First-principles data

As measured, PdSe2 (layered pentagonal, Pbca) has a band gap of 0.5 eV (optical transmission and reflection). 1T-palladium diselenide was studied in HISS, where its theoretical band gap equals 0.00 eV.
Within HSE, K2HgTe2 (C2/m, #12) is found to have a lattice constant a of 7.237 Å, a lattice constant b of 7.163 Å, a lattice constant c of 9.358 Å, a density of 3.850 g/cm³, a mean distance to the nearest neighbour of 3.003 Å and a β of the conventional cell of 108.3 °.
A neutral Zn-on-Pd antisite (site 1 of 7) in Pd14ZnAs (Amm2) (32-atom cell, from the pure elements) was studied in r²SCAN, where its defect formation energy equals -1.43 eV.
A (110) slab of Sc3VRu4 (P4/mmm, #123) (10.9 Å film) was studied in GGA-PBEsol, where its density of states within about 0.2 eV of the Fermi level equals 0.677 states/eV per atom.
Within HSE, the (11-20) surface of Mo3MnAl2C2 (P3m1) (5.9 Å film) (remark: doubtful: it includes the strain energy of another functional's geometry) is found to have a surface energy of 2.46 J/m².
A (100) slab of Nb8Au (I4/mmm, #139) (19.3 Å film) was studied in r2SCAN+SOC (remark: doubtful: it includes the strain energy of another functional's geometry), where its surface energy equals 2.93 J/m².
PtZn8 (I4/mmm) was studied in PET-OMat-S (machine-learned potential), where its volume equals 14.8 Å³ per atom.
SrPtSn3 (Fmm2) was studied in HSE, where its theoretical band gap equals 0.00 eV.
Within r²SCAN, the (110) surface of Sc2ZrPd (P4/mmm) (11.6 Å film) is found to have a density of states within about 0.2 eV of the Fermi level of 1.095 states/eV per atom.
Within WC, ordered Sn0.0625Ge0.6875Si0.25 (P1, #1) is found to have a density of states within about 0.4 eV of the Fermi level of 0.065 states/eV per atom.
An oxygen-for-fluorine substitution (OF) (2-fold site) in NaAgTl2F6 (R3, #146) (1 in 18) was studied in r²SCAN, where its substitution energy equals 2.71 eV.
The (100) surface of RuCo2Ni3Al6 (P2/m) (18.1 Å film) was studied in GGA-PBEsol, where its mean distance to the nearest neighbour equals 2.452 Å, its distance between the film's outermost nuclei equals 16.36 Å and its shortest distance between two atoms equals 2.396 Å.